Computed values

According to r²SCAN+rVV10, CuIn5Te8 in P-42m (at 600 K) has a frequency ω at which the normalized cumulative κ_L reaches 50% of 25 cm-1 and a frequency ω at which the normalized cumulative κ_L reaches 90% of 52 cm-1.
According to DFT-r2SCAN, PtSiS in #29 has a computed minimum vertical gap between the valence and conduction bands of 1.91 eV and a computed SOC-corrected band gap of 1.44 eV.
At the DFT-r2SCAN level, ordered Sc₀.₅Al₀.₅N in #26 shows a highest linear electro-optical (Pockels) coefficient of 2.04 pm/V, a maximum n³r of 25.3 pm/V and a largest electro-optic n³r normalised to the permittivity along the field of 1.71 pm/V.
According to DFT-r2SCAN, vanthoffite (Na₆MgS₄O₁₆) has an avg. on-site spring constant k of Na of 51 N/m, an avg. on-site spring constant k of Mg of 152 N/m, an avg. on-site spring constant k of S of 1270 N/m and an avg. on-site spring constant k of O of 366 N/m.
According to r²SCAN+SOC, electrons in YAs3O9 in Cc has a peak thermoelectric power factor per relaxation time at 300 K of 3.2 ×10¹⁰ W/(m K² s), a peak thermoelectric power factor per relaxation time at 600 K of 8.5 ×10¹⁰ W/(m K² s) and a peak thermoelectric power factor per relaxation time at 900 K of 14 ×10¹⁰ W/(m K² s).
According to DFT-r2SCAN, ordered Hf₀.₈₇₅Ti₀.₁₂₅O₂ in #1 (remark: signs depend on the cell's orientation) has a purely electronic Pockels coefficient r32 of 0.72 pm/V, a purely electronic Pockels coefficient r31 of -0.54 pm/V, a purely electronic Pockels coefficient r62 of 0.82 pm/V, a purely electronic Pockels coefficient r21 of 0.84 pm/V, a purely electronic Pockels coefficient r11 of 0.36 pm/V and a purely electronic Pockels coefficient r61 of -0.49 pm/V.
According to r²SCAN+rVV10 and r²SCAN, Ga₂MgTe₄ in #82 (remark: signs depend on the cell's orientation) has a piezoelectric coefficient d14 of 2.8 pC/N, a piezoelectric coefficient d15 of 0.6 pC/N, a piezoelectric coefficient d31 of 0.2 pC/N and a piezoelectric coefficient d36 of 5.2 pC/N.
At the HSE06+SOC level, electrons in rock-salt ScSb in Fm-3m shows a S at carrier concentration 1e+18 cm⁻³ and T = 600 K of -11 uV/K, a S at carrier concentration 1e+19 cm⁻³ and T = 600 K of -11 uV/K, a S at carrier concentration 1e+20 cm⁻³ and T = 600 K of -11 uV/K and a S at carrier concentration 1e+21 cm⁻³ and T = 600 K of -14 uV/K.
According to r²SCAN+U, BaCe2O4 in Pnma (at 300 K) has a v_median of heat carriers along the axis of smallest κ of 1.9 km s⁻¹ and a median relaxation time of heat-carrying phonons along the lowest-κ direction of 15 ps.
According to DFT-r2SCAN, DySeO₃Cl in #62 (temp. 300 K) has a force from third-order IFCs as % of that from second-order IFCs at classical thermal displacements of 16, a percentage of the inverse lifetime of heat-carrying phonons due to four-phonon collisions of 22 and a coherence contribution to lattice thermal conductivity in percent of 11.
At the DFT-r2SCAN level, LaFrF₄ in #62 shows a computed bandgap energy of 6.82 eV.
At the HSE06+SOC level, holes in CsAu3Se2 in P-3m1 shows a S at carrier concentration 1e+18 cm⁻³ and T = 300 K of 461 uV/K, a S at carrier concentration 1e+19 cm⁻³ and T = 300 K of 272 uV/K, a S at carrier concentration 1e+20 cm⁻³ and T = 300 K of 123 uV/K and a S at carrier concentration 1e+21 cm⁻³ and T = 300 K of 32 uV/K.
At the r²SCAN+rVV10 level, ordered GeTe₀.₅Se₀.₅ in #6 shows a pressure coefficient of the highest-frequency mode of -5.2 cm-1/GPa, a Gruneisen parameter of the highest phonon mode of -1.01, a γ_min for phonon modes with ω ≥ 50 cm-1 of -1.9 and a B_0 of 35 GPa. When GeTe0.5Se0.5 (alloy, R3m) is measured, the bulk modulus is 43 GPa (synchrotron powder XRD in a diamond anvil cell).
At the DFT-r2SCAN level, beta-barium hexafluorozirconate (remark: has imaginary modes; without LO-TO splitting) shows a highest-frequency Γ mode without LO–TO splitting of 555 cm-1.
At the DFT-r2SCAN level, CaAl₂O₇B₂ in #167 (temp. 600 K) shows a force from third-order IFCs as % of that from second-order IFCs at classical thermal displacements of 19, a percentage of the inverse lifetime of heat-carrying phonons due to four-phonon collisions of 39 and a coherence contribution to lattice thermal conductivity in percent of 36.
According to DFT-r2SCAN, CsO₂ (cesium superoxide) in #12 (remark: has imaginary modes; without LO-TO splitting) has a highest-frequency Γ mode without LO–TO splitting of 1211 cm-1. When CsO2 (I4/mmm) is measured, the highest zone-centre phonon is 1136 cm⁻¹ (single crystal, Raman).
According to r²SCAN+rVV10, Ba₃OSe₂ in #15 has a vibrational free energy at 50 K of 22 meV per atom, a vibrational free energy at 100 K of 15 meV per atom, a vibrational free energy at 200 K of -14 meV per atom, a vibrational free energy at 298 K of -53 meV per atom, a vibrational free energy at 600 K of -218 meV per atom and a vibrational free energy at 1000 K of -497 meV per atom.
According to DFT-r2SCAN, TaN (tantalum nitride) in #109 has an avg. on-site spring constant k of Ta of 472 N/m and an avg. on-site spring constant k of N of 257 N/m.
According to HSE06+SOC, holes in pyrite-type palladium diantimonide has a S at carrier concentration 1e+18 cm⁻³ and T = 600 K of 30 uV/K, a S at carrier concentration 1e+19 cm⁻³ and T = 600 K of 30 uV/K, a S at carrier concentration 1e+20 cm⁻³ and T = 600 K of 31 uV/K and a S at carrier concentration 1e+21 cm⁻³ and T = 600 K of 30 uV/K.
According to HSE06+SOC, SrYCuTe2Se in Cmcm has an undoped thermopower S at 600 K with relaxation time inversely proportional to the DOS of -164 uV/K and an undoped thermopower S at 900 K with relaxation time inversely proportional to the DOS of -232 uV/K.
According to r²SCAN+rVV10 and r²SCAN, NbS₈P₂ in #64 has a strongest infrared line wavenumber of 564 cm-1, an I_IR of the strongest band of 958 km/mol, a total IR intensity of 3149 km/mol and a max. polar LO freq. of 637 cm-1.
According to r²SCAN+U and HSE06, AuCoNa₄O₅ in #63 has a strongest infrared line wavenumber of 558 cm-1, an I_IR of the strongest band of 608 km/mol, a total IR intensity of 3858 km/mol and a max. polar LO freq. of 769 cm-1.
At the DFT-r2SCAN level, Sr₂BN₂Cl in #62 shows a distance between the nearest boron and nitrogen atoms of 1.34 Å, a distance between the nearest strontium and nitrogen atoms of 2.51 Å and a distance between the nearest strontium and chlorine atoms of 3.00 Å.
According to DFT-r2SCAN, Al₃Ni₂La in #63 has a plasma energy ħω_p of 3.3 eV, a root-mean-square Fermi velocity of 0.41 ×10⁶ m/s, a logarithmic moment ω_ln of the Eliashberg function of 18 meV, a λ-weighted rms phonon frequency √⟨ω²⟩ of 23 meV, a λ⟨ω²⟩ of 120 meV² and a phonon energy at which the cumulative electron-phonon coupling λ(ω) reaches half its total of 17 meV.
At the DFT-r2SCAN level, Li2TiF6 in P42/mnm shows a strongest infrared line wavenumber of 525 cm-1, an I_IR of the strongest band of 1062 km/mol, a total IR intensity of 3936 km/mol and a max. polar LO freq. of 719 cm-1.
According to DFT-r2SCAN, MnMg₅Se₆ in #12 (temp. 300 K) has a lattice contribution to the thermal conductivity along a within one grain of size 100 nm of 2.8 W m-1 K-1, a b-axis κ_ph within one 100 nm crystallite of 2.6 W m-1 K-1 and a phonon thermal conductivity in the c direction inside one 100 nm grain of 2.8 W m-1 K-1.
At the r²SCAN+SOC level, holes in AgGeSbO₅ in #15 (remark: The undoped crystal's own electrons and holes change the coefficient by 10 μV/K or more up to 10¹⁸ per cm³ at 600 K and up to 10²⁰ at 900 K, and the second set's often at heavier doping and lower temperature too. Those values, of which some even have their sign reversed, hang on the gap, and on giving electrons and holes the same relaxation time. r2SCAN usually makes a gap too narrow. HSE06 gives these bands a gap of 2.05 eV; The holes are so heavy that they may hop rather than move in bands, which the calculation assumes) shows a peak thermoelectric power factor per relaxation time at 300 K of 10 ×10¹⁰ W/(m K² s), a peak thermoelectric power factor per relaxation time at 600 K of 13 ×10¹⁰ W/(m K² s) and a peak thermoelectric power factor per relaxation time at 900 K of 13 ×10¹⁰ W/(m K² s).
At the DFT-r2SCAN level, AgNaF₄ in #140 (temp. 300 K) shows a lattice thermal conductivity of 1.7 W m-1 K-1, a κ_lat without phonon-isotope scattering of 1.7 W m-1 K-1, a phonon thermal conductivity κ_ph in grains of size 100 nm of 1.5 W m-1 K-1, a lattice thermal diffusivity (D_lat) of 0.64 mm²/s, a volumetric heat capacity at constant volume of 2.70 MJ/(m³ K) and a specific-heat-weighted anharmonic phonon linewidth in percent of frequency of 5.0.
According to r²SCAN+rVV10 and r²SCAN, AuNa₂Sb in #63 has a strongest infrared line wavenumber of 146 cm-1, an I_IR of the strongest band of 159 km/mol, a total IR intensity of 595 km/mol and a max. polar LO freq. of 211 cm-1.
According to DFT-r2SCAN, hafnium tin carbide MAX phase has a relative increase in electrical resistivity with temperature at 300 K of 0.38 % per K, an electrical resistivity at 77 K of 2.5 micro-ohm cm, a 8 nm wire resistivity at 300 K along the best of three axes of 24 micro-ohm cm, a current-weighted average electron MFP ⟨ℓ⟩ at 300 K of 9.6 nm, a Drude scattering time τ at 300 K of 11 fs and an electron thermal conductivity k_e at 300 K (WF law) of 47 W m-1 K-1.
At the DFT-r2SCAN level, ThMnSe₃ in #63 shows an E_hull of 6 meV per atom, an atomization energy per atom of 4.94 eV/atom, a density of 7.21 g/cm³ and a formation energy E_f calculated with spin–orbit coupling (SOC) of -1.588 eV/atom.
At the DFT-r2SCAN level, Al₂BaSiS₆ in #1 shows a highest linear electro-optical (Pockels) coefficient of 3.70 pm/V, a maximum n³r of 36.0 pm/V and a largest electro-optic n³r normalised to the permittivity along the field of 3.48 pm/V.